Within r2SCAN+rVV10, Rh4Ti3Te4 (space group I-42m, No. 121) is found to have a formation energy of -0.82 eV atom⁻¹. Within r2SCAN, K7LiSi8 (space group Pa-3) is found to have a shear modulus G of 10 GPa and an E-modulus of 26 GPa. NaTa12Nb4W5TeSe (space group P4/nmm) was studied in r2SCAN, where its mass per unit volume equals 14.05 g/cm^3, its energy above the lowest-energy combination of other phases equals 48 meV atom⁻¹, its E_coh equals 7.13 eV atom⁻¹ and its N(EF) equals 0.79 per eV per atom. Within r2SCAN, a (1 1 1)-oriented surface of Cu16Mg8RuSi7Se24S8 (space group Cm, No. 8) is found to have a specific surface energy of 0.52 J/m^2. Within r2SCAN, CuPdO2 (space group Pmmm, No. 47) is found to have a net spin moment of 0.00 μB per atom. Within r2SCAN+rVV10, Ta2Si (space group I4/mcm, No. 140) is found to have a mass per unit volume of 13.57 g/cm^3, an energy above the lowest-energy combination of other phases of -5 meV atom⁻¹, an E_coh of 7.79 eV atom⁻¹ and a N(EF) of 0.47 per eV per atom. As measured, it has a density of 13.54 g/cm³ (tetragonal, X-ray density). Within r2SCAN, Yb2Ta7C8 (space group P-3m1, No. 164) is found to have a formation energy of -0.62 eV atom⁻¹. Within r2SCAN, the (0001) surface of LiSc3S4 (space group R-3m) is found to have a work function φ of 2.44 eV. Within LDA, Ta3ZnSi5 (space group C2) is found to have a volume per atom of 14.3 Å3/atom. Within r2SCAN, NiPd3AlSi3 (space group R3) is found to have a formation energy of -0.45 eV atom⁻¹. beta-GaO(OH) (space group Pmn2_1, No. 31) was studied in HSE06, where its net spin moment equals 0.00 μB per atom. ZnGa2GeP4 (space group I-42m) was studied in DD-RSH-CAM with spin-orbit coupling, where its computed band-gap energy equals 2.09 eV. Within r2SCAN+rVV10, a neutral S vacancy in K3BiS3 (space group P213) (S-rich) is found to have a ΔEf of 2.54 eV. A (0001)-oriented surface of MgThGe3O9 (space group R-3, No. 148) was studied in r2SCAN, where its specific surface energy equals 0.95 J/m^2. Within r2SCAN, Cd2InGaGe2N6 (space group I-42d) is found to have a formation energy of -0.17 eV atom⁻¹. A (2 0 1)-oriented surface of BaCu3Al2 (space group Cmmm, No. 65) was studied in r2SCAN, where its specific surface energy equals 0.79 J/m^2. β-GeSe2 was studied in r2SCAN+rVV10, where its volume per atom equals 29.4 Å3/atom. A (2 1 0)-oriented surface of Rh2InGa (space group Fm-3m, No. 225) was studied in r2SCAN+rVV10, where its work function φ equals 4.53 eV. Within r2SCAN, CsScS2 (space group I-42d, No. 122) is found to have a volume per atom of 33.8 Å3/atom. Within r2SCAN, Ba2LaN2 (space group R-3m) is found to have a volume per atom of 27.7 Å3/atom. Within r2SCAN+rVV10, CdO (space group F-43m) is found to have a volume per atom of 16.1 Å3/atom. As measured, CdO (Fm-3m) has a volume of 12.95 Å³/atom (diffraction). trirutile-type NiTa2O6 (ion: O, by: vacancy, directions: 3) was studied in HSE06 (on a learned potential's structures, which DFT didn't relax again where its forces were small, with any size correction from that potential's own relaxations, and in HSE06's lattice) (remark: here with no correction for the supercell's size), where its O vacancy migration barrier for 3D diffusion (HSE06) equals 1.56 eV. Cs2PbW3O12 (space group P-3c1) was studied in r2SCAN, where its shear modulus G equals 6 GPa and its E-modulus equals 15 GPa. Within r2SCAN, FeCoSn (space group P2_1/m, No. 11) is found to have a net spin moment of 1.50 μB per atom. Experiment gives FeCoSn (P63/mmc) a saturation moment per atom of 0.98 μB (polycrystal, 5 K, SQUID magnetometry). ZrGeSi (space group I4_1/amd, No. 141) was studied in r2SCAN, where its formation energy equals -0.64 eV atom⁻¹. Within r2SCAN, the (10-10) surface of C40 TiSi2 (space group P6222) is found to have a specific surface energy of 1.92 J/m^2. Within r2SCAN, Ca3WO6 (space group R3, No. 146) is found to have a mass per unit volume of 5.00 g/cm^3 and an E_coh of 6.16 eV atom⁻¹. Within r2SCAN, 3R-AgGaO2 is found to have a bulk modulus of 160 GPa. In experiments on AgGaO2 (R-3m), the bulk modulus is 172 GPa (delafossite, powder, high-pressure X-ray diffraction). The (010) surface of Ta3Ru8Al7 (space group Cmmm) was studied in the study of adsorption in HSE06+D4 (starting from r2SCAN's structures), where its adsorption energy ΔE_H calculated with HSE06+D4 equals -0.22 eV, its ΔE_ads(CO) at the HSE06-D4 level equals -0.76 eV and its HSE06-D4 adsorption energy of H relative to that of CO equals 0.54 eV. Within HSEsol, RbPb26Se26F (space group R3m, No. 160) is found to have a computed band-gap energy of 0.80 eV. Within r2SCAN, TaSbO5 (space group P21/c) is found to have a computed band-gap energy of 3.44 eV. Within HSE06, InBH4 (space group F-43m, No. 216) is found to have a computed smallest direct gap of 3.81 eV.